{"formula": "LaSbO4", "sg": "C2/c", "case": "(001) surface, 4.1 Å film", "xc": "HSE06 hybrid DFT", "E_vac − E_CBM [eV]": 2.6}
{"formula": "Y3Cu7Zn2", "sg": "C2/m, No. 12", "case": "point defect V(Cu)^× (6-fold site), 36-atom cell, from the pure elements", "xc": "r2SCAN meta-GGA", "formation energy E_f [eV]": 1.6}
{"formula": "AgIn5S4Se4", "sg": "P-42m", "case": "N substituting for Se, 1 in 8", "xc": "r2SCAN meta-GGA", "net spin magnetic moment per cell [μB]": 1, "maximum site-projected spin moment [μB]": 0.711}
{"formula": "Ta2Rh3", "sg": "Fdd2", "case": "(010) surface, 6.6 Å film", "xc": "HSE12s", "density of states within about 0.2 eV of the Fermi energy [states/eV per atom]": 0.659}
{"formula": "Ir3S8", "sg": "R-3, No. 148", "case": "point defect As(S) (3-fold site), 1 in 24", "xc": "r2SCAN meta-GGA", "lattice parameter along the a axis [Å]": 7.976, "unit-cell parameter c [Å]": 9.990, "mean dopant-site bond length (CN = 3) [Å]": 2.407, "ΔV/V (per-atom volumes) [%]": 0.030}
{"formula": "magnesium metasilicate post-perovskite", "sg": "Cmcm, No. 63", "case": "point defect Re(Mg), 25% Re", "xc": "PBEsol+SOC", "net spin magnetic moment per cell [μB]": 1.008, "maximum site-projected spin moment [μB]": 0.780, "maximum absolute local orbital moment [μB]": 0.132}
{"formula": "CrPt7", "sg": "Fm-3m, No. 225", "xc": "optB86b-vdW", "remark": "doubtful: it includes the strain energy of another functional's geometry", "heat of formation [eV/atom]": -0.1}
{"formula": "Hf2Mn3Ga", "sg": "P63/mmc, No. 194", "case": "(10-10) surface, 8.5 Å film", "xc": "HSEsol", "net magnetic moment μ [Bohr magnetons per atom]": 1.7}
{"formula": "Al4Te3S", "sg": "Pm-3m", "xc": "RPA@r²SCAN", "remark": "doubtful: the cell and its end members may not have kept one structure", "ΔE_mix vs. Fm-3m AlTe and Fm-3m AlS [meV/atom]": 66.09}
{"formula": "Ba2CuAu3P8", "sg": "C2, No. 5", "xc": "MACE-MPA-0 (machine-learned potential)", "highest Γ-point phonon frequency of the simulation cell [cm^-1]": 367.9, "ΔE_mix vs. Fddd BaAu2P4 and Fddd BaCu2P4 [meV/atom]": 2.575}
{"formula": "Ta6Al7", "sg": "R-3m, No. 166", "case": "(10-11) surface, 4.4 Å film", "xc": "DFT (PBEsol)", "density of states within about 0.2 eV of the Fermi energy [states/eV per atom]": 0.756}
{"formula": "Ir5Rh", "sg": "Amm2, No. 38", "case": "(110) surface, 4.6 Å film", "xc": "DFT (PBEsol)", "mean nearest-neighbour distance [Å]": 2.536, "extent of the slab's atomic coordinates along the surface normal [Å]": 3.077, "minimum distance between any two atoms [Å]": 2.508}
{"formula": "MgSc5Cu4Ni2", "sg": "Cm, No. 8", "xc": "DFT (PBEsol)", "heat of formation [eV/atom]": -0.3}
{"formula": "Ca2Bi2Se5", "sg": "P-3m1, No. 164", "xc": "HSE06+D3(BJ)", "theoretical largest spacing between adjacent energy levels near the Fermi level [eV]": 1.287, "theoretical E_gap (HOMO-LUMO) [eV]": 1.287}
{"formula": "MgPd7As2Te2", "sg": "I4/mmm, No. 139", "case": "point defect P(As), 1 in 4", "xc": "DFT (PBEsol)", "density of states within about 0.4 eV of the Fermi energy [states/eV per atom]": 0.398}
{"formula": "TaIr5", "sg": "Cmmm", "case": "(010) surface, 11.6 Å film", "xc": "WC", "remark": "doubtful: it includes the strain energy of another functional's geometry", "surface energy σ [J m⁻²]": 3.0}
{"formula": "Bi2O2Se (bismuth oxyselenide)", "sg": "C2/c, No. 15", "case": "(001) surface, 5.7 Å film", "xc": "DFT (PBEsol)", "E_vac − E_CBM [eV]": 4.2}
{"formula": "Sr3Au9Ag2", "sg": "C2/m, No. 12", "case": "point defect Ga(Au) (8-fold site), 1 in 18", "xc": "PET-OMat-S (machine-learned potential)", "substitutional energy [eV]": -0.2}
{"formula": "NaTi2TaO6", "sg": "R-3", "xc": "SevenNet-0 (machine-learned potential)", "heat of formation [eV/atom]": -2.7}
{"formula": "ZrPdZn11", "sg": "P-1, No. 2", "case": "point defect V(Zn)^× (next to 2 Pd and 8 Zn), 26-atom cell", "xc": "r2SCAN meta-GGA", "density of states within about 0.4 eV of the Fermi energy [states/eV per atom]": 0.333}
{"formula": "FeAu4", "sg": "I4/mmm, No. 139", "xc": "EAM (force field)", "isotropic shear modulus μ (Hill approximation) [GPa]": 35.55, "polycrystalline Young's modulus (Hill) [GPa]": 99.52, "elastic stiffness coefficient c11 [GPa]": 235.8, "elastic stiffness coefficient c12 [GPa]": 127.9, "elastic stiffness coefficient c13 [GPa]": 151.7, "elastic stiffness coefficient c33 [GPa]": 170.0}
{"formula": "Ti4Nb3VN8", "sg": "Cm, No. 8", "case": "point defect Zr(Ti) (site 3 of 4), 1 in 12", "xc": "HSE06 hybrid DFT", "density of states within about 0.4 eV of the Fermi energy [states/eV per atom]": 0.269}
{"formula": "ZrSeTe", "sg": "C2/m, No. 12", "case": "ultrathin sheet, 1 layer", "xc": "rev-vdW-DF2", "density of states within about 0.2 eV of the Fermi energy [states/eV per atom]": 0.174}
{"formula": "In5GaP2As4", "sg": "P3m1, No. 156", "xc": "vdW-DF2", "theoretical E_gap (HOMO-LUMO) [eV]": 0.000}
{"formula": "PbCd3Se4", "sg": "I-42m", "xc": "DD-r²SCANH", "theoretical Eg [eV]": 2.1}
{"formula": "Mo2SnS6", "sg": "P3m1", "case": "V substituting for Mo (site 1 of 2), 1 in 8", "xc": "r²SCAN+rVV10", "theoretical E_gap (HOMO-LUMO) [eV]": 0.000}
{"formula": "Pt3Si", "sg": "Pnma", "case": "Au substituting for Pt (10-fold site), 8.33% Au", "xc": "BLYP", "density of states within about 0.4 eV of the Fermi energy [states/eV per atom]": 0.330}
{"formula": "triclinic copper tungstate", "case": "point defect Ta(W), 1 in 4", "experiment": "undoped CuWO4 (triclinic, wolframite-related, P-1): band gap = 2.3 eV (300 K, optical absorption)", "xc": "HSE06 hybrid DFT", "remark": "not the ground state; doubtful", "theoretical largest spacing between adjacent energy levels near the Fermi level [eV]": 1.282}
{"formula": "In4Al2PAs5", "sg": "P3m1, No. 156", "case": "point defect V(As)^× (site 2 of 5), 36-atom cell", "xc": "r2SCAN meta-GGA", "average outward relaxation of the first-neighbor shell around the defect [Å]": -0.189, "largest displacement magnitude among host-lattice atoms [Å]": 0.880}
{"formula": "ordered MoS1.5Te0.5", "sg": "C2/m, No. 12", "xc": "HSE06+D3", "theoretical Eg [eV]": 1.2}
{"formula": "C14 Laves phase ScTc2", "case": "(10-10) surface, 13.5 Å film", "experiment": "bulk ScTc2 (P63/mmc): band gap = 0 eV (a metal, no gap)", "xc": "HSE06 hybrid DFT", "theoretical Eg [eV]": 0.0}
{"formula": "Ba2PbB6O12", "sg": "R-3, No. 148", "xc": "AM05", "theoretical largest spacing between adjacent energy levels near the Fermi level [eV]": 4.195, "theoretical E_gap (HOMO-LUMO) [eV]": 4.195}